Simulation summary

MnCo3 (P4/mmm); DFT-r2SCAN; site-projected magnetic moment of Mn 3.45 μ_B; vs experiment: Co0.75Mn0.25 (alloy, Fm-3m): ordered moment = 0.21 μB (for Mn, average moment)
Ca2CeMoO6 (P21/c); r2SCAN+U; site-projected magnetic moment of Ce 0.12 μ_B; site-projected magnetic moment of Mo 1.09 μ_B
Hf3Co4Si4 (Immm); DFT-r2SCAN; site-projected magnetic moment of Co 0.56 μ_B
Eu2ClF3 (P-4m2); DFT-r2SCAN; site-projected magnetic moment of Eu 6.79 μ_B
Fe3ZnAl4 (P4/mmm); DFT-r2SCAN; site-projected magnetic moment of Zn 0.04 μ_B
Co2Pd5Pt5 (C2/m); DFT-r2SCAN; site-projected magnetic moment of Co 2.32 μ_B
V4AuGeN2 (P-6m2); DFT-r2SCAN; site-projected magnetic moment of Au 0.09 μ_B; site-projected magnetic moment of Ge 0.05 μ_B
2H-niobium diselenide (P6_3/mmc); r2SCAN+rVV10; site-projected magnetic moment of Nb 0.54 μ_B
CsIn2CrF6 (Pnnm); r2SCAN+U; site-projected magnetic moment of Cr 2.43 μ_B
CaCrCuAs2 (I-4m2); DFT-r2SCAN; site-projected magnetic moment of Cr 3.00 μ_B; site-projected magnetic moment of Cu -0.04 μ_B; site-projected magnetic moment of As -0.14 μ_B
CsAuNpS3 (Cmcm); r2SCAN+rVV10; site-projected magnetic moment of Au -0.04 μ_B; site-projected magnetic moment of Np 3.00 μ_B
TiMnFeAl (F-43m); DFT-r2SCAN; site-projected magnetic moment of Ti -1.00 μ_B; site-projected magnetic moment of Mn 3.27 μ_B; site-projected magnetic moment of Fe 2.33 μ_B; site-projected magnetic moment of Al -0.08 μ_B
MgScTiS4 (Imma); DFT-r2SCAN; site-projected magnetic moment of Ti 0.79 μ_B
CoRhTe4 (P2_1/c); DFT-r2SCAN; site-projected magnetic moment of Co 1.59 μ_B; site-projected magnetic moment of Rh 0.19 μ_B
Na2Co(NO3)4 (P2_1/c); r2SCAN+U; site-projected magnetic moment of Co 2.59 μ_B
NpSiH (Cmcm); DFT-r2SCAN; site-projected magnetic moment of Np 3.17 μ_B; site-projected magnetic moment of Si -0.05 μ_B
RbPuIrO6 (C2/m); r2SCAN+U; site-projected magnetic moment of Ir -0.69 μ_B
Ca5In2Sb (I4/mcm); DFT-r2SCAN; site-projected magnetic moment of In 0.09 μ_B; site-projected magnetic moment of Sb 0.03 μ_B
CsNpVBr6 (P312); r2SCAN+U; site-projected magnetic moment of Np 3.78 μ_B; site-projected magnetic moment of V 2.61 μ_B
NaMn2Cl6 (C2/m); r2SCAN+U; site-projected magnetic moment of Mn 4.17 μ_B
MnAlSi (P4/nmm); DFT-r2SCAN; site-projected magnetic moment of Mn 2.20 μ_B; site-projected magnetic moment of Al -0.03 μ_B; site-projected magnetic moment of Si -0.08 μ_B
PbNp(PO4)2 (R-3); r2SCAN+U; site-projected magnetic moment of Np 2.65 μ_B
CsBeVTe3 (P21/m); r2SCAN+rVV10; site-projected magnetic moment of V 2.08 μ_B
PbPaWO6 (P-31c); DFT-r2SCAN; site-projected magnetic moment of Pa 0.17 μ_B; site-projected magnetic moment of W 0.36 μ_B